DFT results

We ran PBEsol on Hf2SrBaO6 (space group Amm2) (remark: doubtful: it includes the strain energy of another functional's geometry) and found that its formation energy is -3.38 eV/atom.

When TaW3S2Se6 (space group Pm) is calculated with GFN1-xTB (tight binding), the bulk modulus is 57 GPa.

When AlGa3As4 (space group Amm2) (strained +4.5% in shear between [100] and [010]) is calculated with PBEsol, the calculated smallest direct gap is 0.501 eV. When Ga0.75Al0.25As (alloy, F-43m) is measured, the band gap is 1.81 eV (film, 300 K, direct, reflectivity).

We ran optB86b-vdW on Al3In2P2As3 (space group R3m) and found that its hole mass (harmonic mean over directions) is 0.222 m_e.

We ran PBE+U on Mn2Cu3AgF12 (space group Cmmm) and found that its largest spin moment on one atom is 4.510 μB.

When InGaAlP3 (space group P3m1) is calculated with WC, the hole mass (harmonic mean over directions) is 0.233 m_e.

When Zr2ScKO6 (space group Amm2) is calculated with PBEsol, the hole mass (harmonic mean over directions) is 1.784 m_e.

When IrCr3 (space group Pm-3n) (-1.6% uniaxial strain parallel to [110]) is calculated with r2SCAN, the density of states within about 0.2 eV of the Fermi level is 1.425 states/eV per atom, the energy relative to the unstrained cell is 2.810 meV/atom and the uniaxial stress, positive in tension is -4.754 GPa.

We ran PBE on In2Au (space group P-3m1) and found that its density of states within about 0.2 eV of the Fermi level is 0.369 states/eV per atom, its mean Fermi velocity is 10.94 10⁵ m/s, its shear modulus (Hill average) is 12.40 GPa, its Young's modulus (Hill average) is 34.12 GPa, its elastic constant C11 is 52.08 GPa and its elastic constant C12 is 32.21 GPa.

When D019 V3Sn (space group P63/mmc) is calculated with r2SCAN, the density of states within about 0.2 eV of the Fermi level is 1.120 states/eV per atom.

We ran WC on Zn5Y (space group P6/mmm) (in the YNi5 lattice) and found that its density of states within about 0.2 eV of the Fermi level is 0.286 states/eV per atom.

When CuAgRbBr4 (space group P42/mmc) (biaxial ε_∥ = +2%, (100) plane) is calculated with LDA, the density of states within about 0.4 eV of the Fermi level is 0.214 states/eV per atom.

We ran PBEsol on SiC (space group P3m1) and found that its volume is 10.6 Å³/atom. When SiC (24-layer polytype, R3m) is measured, the volume is 10.37 Å³/atom (diffraction).

When B6P5N (space group Cm) is calculated with PET-OMAD-S+D3(BJ) (machine-learned potential), the volume is 10.3 Å³/atom.

We ran PBEsol on cubic spinel Cr2CdO4 (remark: doubtful) and found that its largest spin moment on one atom is 2.429 μB.

When EuMnSb2 (space group I4/mmm) is calculated with PBE (remark: not the ground state; doubtful), the density of states within about 0.2 eV of the Fermi level is 1.102 states/eV per atom and the spin polarisation near the Fermi level is 35.59 %.

When SiO2 (space group P6222) is calculated with PBE, the volume is 14.0 Å³/atom. In experiments on it, the volume is 13.23 Å³/atom (diffraction).

We ran PBE+D3(BJ) on MgB2H8 (space group P-3m1) (remark: doubtful) and found that its volume is 9.2 Å³/atom.

We ran PBE on Pb4Sb2O (space group I4/mmm) (remark: doubtful) and found that its density of states within about 0.2 eV of the Fermi level is 0.135 states/eV per atom.

We ran PBE on ZnSiN2 (space group R3m) (biaxial ε_∥ = +0.8%, (0001) plane) and found that its calculated band gap is 0.52 eV.

When lonsdaleite (C) (external pressure of 4 GPa) is calculated with LDA, the electron effective mass is 0.37 m_e. Experiment gives C (diamond, Fd-3m) at ambient pressure an electron mass of 0.386 m_e (single crystal, conductivity, time-resolved cyclotron resonance).

We ran PBE on Zn3STe2 (space group Cm) (biaxial ε_∥ = +1.5%, (010) plane) and found that its energy relative to the unstrained cell is 3.091 meV/atom and its mean in-plane stress, positive in tension is 1.451 GPa.

We ran LDA on TaSnSe4 (space group P2/m) and found that its density of states at the Fermi level is 0.500 states/eV per atom.

We ran SevenNet-l3i5+D3(BJ) (machine-learned potential) on AlInCu2Te4 (space group I-4) and found that its volume is 28.3 Å³/atom.

When Pb2GeSi5 (space group Cm) is calculated with PBEsol (remark: doubtful), the density of states within about 0.2 eV of the Fermi level is 0.102 states/eV per atom.

When TaAs (space group P-62m) is calculated with PET-MAD-S 1.6 (machine-learned potential), the volume is 20.1 Å³/atom.

When Zn2SnO4 (space group Pbam) (-0.5% biaxial strain in the (001) plane) is calculated with PBE, the electron effective mass is 0.16 m_e. Measurements on unstrained Zn2SnO4 (Fd-3m) find an electron mass of 0.23 m_e.

When PbSn4Si3 (space group Pmm2) (in the Sn4GeSi3 lattice) is calculated with r2SCAN, the mean distance to the nearest neighbour is 2.552 Å and the mean distance from the Pb site to its 4 nearest neighbours is 2.772 Å.

When a sheet of GaAsP2 (+1.5% uniaxial strain along a shortest lattice vector) is calculated with PBEsol (remark: doubtful), the ionization potential is 5.59 eV.

We ran PBE on a sheet of NbSSe (uniaxial ΔL/L_0 = +4.5% along the in-plane direction orthogonal to a shortest lattice vector) and found that its density of states within about 0.2 eV of the Fermi level is 0.925 states/eV per atom, its energy relative to the unstrained cell is 18.15 meV/atom and its uniaxial stress, positive in tension is 3.663 N/m.

When Mo5HfCN5 (space group P3m1) (biaxial ε_∥ = -2.25%, (0001) plane) is calculated with PBE, the volume is 10.1 Å³/atom.

We ran GW (G0W0@PBE) on Y2O2Te (space group I4/mmm) (-1% biaxial strain in the (001) plane) and found that its calculated band gap is 2.07 eV.